Computed values

Compound & Space group & System & lab value & Theory & Remark & Result \\
\hline
fcc aluminium & - & - & C11 = 108 GPa (fcc), C12 = 60.7 GPa (fcc, 298 K), C44 = 28.4 GPa (fcc, single crystal, 298 K), plasma energy = 12.3 eV (Drude fit to optical data) & PBE & - & density of states N(E) averaged over approximately E$_F$ ± 0.2 eV 0.412 states/eV per atom; average electron speed at the Fermi level 14.34 10⁵ m/s; elastic modulus C$_{11}$ 110.8 GPa; elastic modulus C$_{12}$ 62.45 GPa; elastic modulus C$_{44}$ 31.01 GPa; direction-averaged Drude plasma frequency 12.43 eV \\
SrBi$_2$O$_6$ & P-31m & - & - & PBE & - & lowest q = 0 optical phonon frequency ν$_{opt}$ (minus sign if imaginary) 71.14 1/cm \\
InGa$_2$AlAs$_4$ & P-42m & - & - & PET-OMAD-S (machine-learned potential) & - & elastic modulus C$_{44}$ 43.18 GPa; Hill-averaged Poisson ratio 0.274; H$_V$ (empirical estimate) 4.874 GPa; longitudinal sound velocity v$_l$ (polycrystalline) 4.552 km/s; shear sound speed (polycrystalline) 2.540 km/s; θ$_D$ from the mean sound velocity 291.5 K \\
Na2ZnGe & F-43m & - & Na2ZnGe (Cmcm): volume = 23.45 Å³/atom (167 K, diffraction) & PET-OMat-S (machine-learned potential) & - & average volume per atom 19.9 Å³ per atom \\
rhombohedral LaAlO3 & R-3c & at 6 GPa & LaAlO3 (R-3c) at ambient pressure: volume = 11.05 Å³/atom (diffraction) & SCAN & - & average volume per atom 10.5 Å³ per atom \\
fcc palladium & - & +1.5% biaxial strain in the (001) plane & unstrained Pd (Fm-3m): volume = 14.71 Å³/atom (diffraction) & MEAM (force field) & - & average volume per atom 14.8 Å³ per atom \\
rutile iridium dioxide & - & - & formation enthalpy = -240.16 kJ/mol (298 K) & PBEsol & - & formation energy per atom -0.88 eV atom⁻¹ \\
Pt$_2$Al$_3$ & P-3m1 & at 5 GPa & - & MEAM (force field) & - & average volume per atom 15.8 Å³ per atom \\
ordered Hg$_{0.5}$Zn$_{0.5}$Se & P3m1 & - & - & PBE & - & average volume per atom 27.0 Å³ per atom \\
antifluorite dimagnesium stannide & Fm-3m & - & highest zone-centre phonon = 221 cm⁻¹ (antifluorite, ceramic, 300 K, Raman spectroscopy) & r2SCAN & without LO-TO splitting & ω$_{max}$(Γ) 225 1/cm \\
AgAl$_3$ & Cmmm & on the lattice of CuAl3 & - & PBE & - & density of states N(E) averaged over approximately E$_F$ ± 0.2 eV 0.344 states/eV per atom \\
GeSi3 & P3m1 & -2% biaxial strain in the (0001) plane & - & PET-OMat-S (machine-learned potential) & - & average volume per atom 20.4 Å³ per atom \\
rock-salt titanium monocarbide & - & +1.6% biaxial strain in the (110) plane & - & PBEsol & without LO-TO splitting & ω$_{max}$(Γ) 541 1/cm \\
cubic double perovskite barium magnesium tungstate & - & at 10 GPa & Ba2MgWO6 (Fm-3m) at ambient pressure: a = 8.098 Å & PBEsol & - & length of lattice vector a 7.919 angstrom; calculated density 7.741 g/cm^3; ⟨d$_{NN}$⟩ 2.106 angstrom; shortest Ba–X distance (X in the first shell) 2.801 angstrom; longest Ba–neighbour distance in the first coordination sphere 2.801 angstrom; change in cell volume -6.133 % \\
ordered K$_{0.25}$Na$_{0.75}$I & Pm-3m & - & - & LDA & doubtful: it includes the strain energy of another functional's geometry & alloy formation enthalpy from the Fm-3m parent compounds NaI and KI 26.12 meV/atom \\
Ti$_2$CSn MAX phase & - & - & - & PET-OMat-S (machine-learned potential) & - & average volume per atom 15.1 Å³ per atom \\